DFT results

[MACE-MPA-0 (machine-learned potential)] In2ScAg2Pd in I4/mmm (remark: doubtful: it relaxed to a cell whose proportions differ from the given one's by over 8%): volume = 20 Å³/atom
[LDA] rhombohedral Ca3Cu7Zn2 in R-3m: volume = 15 Å³/atom
[PBEsol] CuAg in Pmma: volume = 14 Å³/atom
[PET-OMAD-S (machine-learned potential)] Ta8Ru in I4/mmm: volume = 17 Å³/atom
[PBEsol] tetragonal Mg2LaZn4 in I4/mmm: volume = 19 Å³/atom
[TM] orthorhombic TaAsSe in Immm: volume = 18 Å³/atom
[r²SCAN] NbAl in P4/nmm: volume = 17 Å³/atom
[PBEsol] WPd7Pt in Imm2: volume = 15 Å³/atom
[PET-OMAD-S (machine-learned potential)] orthorhombic Zr2N2Te in Cmcm: volume = 16 Å³/atom
[PET-OMAD-S (machine-learned potential)] tetragonal TlS in I4/mcm: volume = 25 Å³/atom; vs measured: volume = 25.76 Å³/atom (diffraction)
[r²SCAN] IrRhNi2Al4 in R-3m: volume = 13 Å³/atom
[r²SCAN] orthorhombic Nb2V3Tl in Amm2: volume = 16 Å³/atom
[PBEsol] hexagonal Nb2RuCo3 in P63/mmc: volume = 13 Å³/atom
[MACE-MPA-0 (machine-learned potential)] LiBS2 in I-42d: volume = 15 Å³/atom
[PBEsol] Cs2Rb2ZnBi2 in R-3m: volume = 51 Å³/atom
[r²SCAN] tetragonal CaMg2CdSe4 in I4/mmm: volume = 23 Å³/atom
[HSE06] orthorhombic Mo4RuRh7Co4 in Fmm2: volume = 13 Å³/atom
[PBEsol] tetragonal TaRh2Al in P4/mmm: volume = 14 Å³/atom
[PET-MAD-S 1.6 (machine-learned potential)] Ag2InSbSe4 in Aem2: volume = 29 Å³/atom
[r²SCAN] monoclinic Sr2AgPdNi2Au6 in C2: volume = 20 Å³/atom
[r²SCAN] orthorhombic Zr2AgAuZn4 in Amm2: volume = 17 Å³/atom
[r²SCAN] Sc2In2GaN5 in C2/m: volume = 12 Å³/atom
[PBEsol] monoclinic Pb2SnSSe2 in Cm: volume = 27 Å³/atom
[BEEF-vdW] IrCoAl2 in P4/mmm: volume = 13 Å³/atom
[MACE-MPA-0 (machine-learned potential)] rhombohedral CaZnSbH in R-3m: volume = 21 Å³/atom
[r²SCAN] monoclinic Ba2CaPbSe4 in P2/m: volume = 32 Å³/atom
[PBEsol] tetragonal La2FeGaC in P4/mmm: volume = 20 Å³/atom
[HSE06] monoclinic Cu2ScAlS2Se2 in C2: volume = 21 Å³/atom
[PBEsol] rhombohedral Sc2SnSe in R-3m: volume = 22 Å³/atom
[MACE-MPA-0 (machine-learned potential)] monoclinic Mg2PtAg3 in P2/m: volume = 18 Å³/atom
[PET-OMat-S (machine-learned potential)] tetragonal Pt2NiPdAu2Ga2 in P4mm: volume = 15 Å³/atom
[LDA] chalcopyrite MgSiAs2 in I-42d: volume = 23 Å³/atom